DFT results

At the DFT (PBEsol) level, Zr4CP3 [#221] shows a near-Fermi-level density of states (DOS, window half-width ≈ 0.4 eV) of 0.392 states/eV per atom, a G_Hill of 101.7 GPa, an isotropic Young's modulus in the Voigt–Reuss–Hill (VRH) scheme of 252.1 GPa, a highest Gamma-point phonon wavenumber of the calculated cell of 394.8 cm⁻¹, a Poisson's ratio from the Hill-averaged bulk and shear moduli of 0.240 and a longitudinal wave velocity of the polycrystalline aggregate of 7.138 km/s.
At the DFT (PBEsol) level, CaMgSe2 [#123] shows a K0 of 57 GPa.
According to DFT (r2SCAN), Y2In2S [R-3m] (+2% biaxial strain in the (0001) plane) has a lowest q = 0 optical phonon frequency ν_opt (minus sign if imaginary) of 47.69 cm⁻¹.
At the PBEsol+D3(BJ) level, Ag2CdGeS4 [#121] (-1% uniaxial strain along [100]) shows a volume per atom of 22.0 Å³ per atom.
At the DFT (r2SCAN) level, Rb2PdH2 [#139] shows a direction-averaged hole mass mh (harmonic mean) of 1.895 m_e.
At the r2SCAN+rVV10 level, ordered Ti1.5Zr1.5Au [#155] shows an E_f of -0.36 eV per atom.
According to hybrid DFT (HSE06), PdSeO4 [#15] (on the lattice of PdSO4) has a calculated electronic band gap of 3.38 eV.
At the hybrid DFT (HSE06) level, Ta2NbN3 [Amm2] shows a volume per atom of 10.7 Å³ per atom.
According to hybrid DFT (HSE06), InAl4Sb2P3 [Cm] has a K0 of 70 GPa.
At the HISS level, MoWAu10 [C2/m] shows a magnetization M of 0.08 μ_B/atom.
Experiment gives MgTe (P63mc) at ambient pressure a volume of 33.00 Å³/atom (diffraction). At the DFT (r2SCAN) level, MgTe [#136] (at 1.5 GPa) shows a volume per atom of 33.7 Å³ per atom.
According to mBEEF, Al3NAs2 [#119] (-0.75% uniaxial strain along [110]) has a volume per atom of 17.6 Å³ per atom.
At the MACE-MPA-0 (machine-learned potential) level, Ba2AgCuBi2 [#187] shows a volume per atom of 32.3 Å³ per atom.
At the DFT (r2SCAN) level, ordered RbMgP0.5As0.5 [#99] shows a ρ of 3.255 g/cc, an average nearest-neighbor distance of 2.953 Å, a length of lattice vector a of 4.546 Å, a unit cell dimension c of 8.036 Å and a Rb-site bond length averaged over the 13 nearest neighbours of 3.715 Å.
According to DFT (PBEsol), Pd3Cu5 [#65] (+0.8% uniaxial strain along [001]) has an E_strain of 0.149 meV atom⁻¹ and an axial stress under uniaxial loading (tensile positive) of 0.704 GPa.
According to DFT (r2SCAN), BaCaZnBi2 [#36] (remark: without LO-TO splitting) has a top zone-centre optical mode of 214 cm⁻¹.
At the DFT (PBEsol) level, Zr4GaZnC2 [#187] shows an E_f of -0.67 eV per atom.
At the DFT (PBEsol) level, ordered Ga0.75Al0.25Sb0.75As0.25 [#6] shows a K0 of 55 GPa.
According to hybrid DFT (HSE06), ordered Mg0.5Zn0.5In2O4 [#216] (-0.75% uniaxial strain along [111]) has a calculated electronic band gap of 3.23 eV.
At the r2SCAN+SOC level, delafossite PdCoO2 [#166] (+1.2% biaxial strain in the (0001) plane) shows a volume per atom of 10.4 Å³ per atom.
According to hybrid DFT (HSE06), InGa4BAs6 [#156] (on the lattice of InGa4BP6) has a calculated minimum vertical band gap of 0.292 eV.
According to DFT-LDA, ordered ZrS1.25Te0.75 [#156] has a near-Fermi-level density of states (DOS, window half-width ≈ 0.4 eV) of 0.355 states/eV per atom.
According to mBJ, CdGaPSe [#160] has a direction-averaged hole mass mh (harmonic mean) of 0.353 m_e.
At the DFT-LDA level, TlSe-type TlInTe2 (at 3 GPa) (remark: doubtful: the gap is so narrow that the bands may be crossed or inverted) shows a calculated minimum vertical band gap of 0.339 eV.
At the r2SCAN+D4 level, Li2CaOSe [#123] shows a volume per atom of 15.3 Å³ per atom.
According to PET-OMat-S (machine-learned potential), Sc6Si2GeSe3 [#12] has a K0 of 73 GPa.
At the r2SCAN+SOC level, Nb2V3Al [R-3m] (+2.4% biaxial strain in the (11-20) plane, other dimensions held) shows a near-Fermi-level density of states (DOS, window half-width ≈ 0.2 eV) of 1.061 states/eV per atom, an E_strain of 20.67 meV atom⁻¹ and a mean in-plane normal stress in the tension-positive convention of 8.601 GPa.
According to WC, K2SrSnS4 [#121] has a conduction-band effective mass of 0.37 m_e.
According to DFT (PBEsol), Rb4HgP2 [R-3m] (remark: without LO-TO splitting) has a top zone-centre optical mode of 323 cm⁻¹.
According to PBE0, BeZnTe2 [#122] has a calculated electronic band gap of 3.41 eV.
According to DFT (PBEsol), ordered Ba0.5Sr0.5GaGe [#99] has a K0 of 35 GPa.
At the PET-OMat-S (machine-learned potential) level, ordered InP0.5As0.5 [#156] shows a volume per atom of 28.0 Å³ per atom.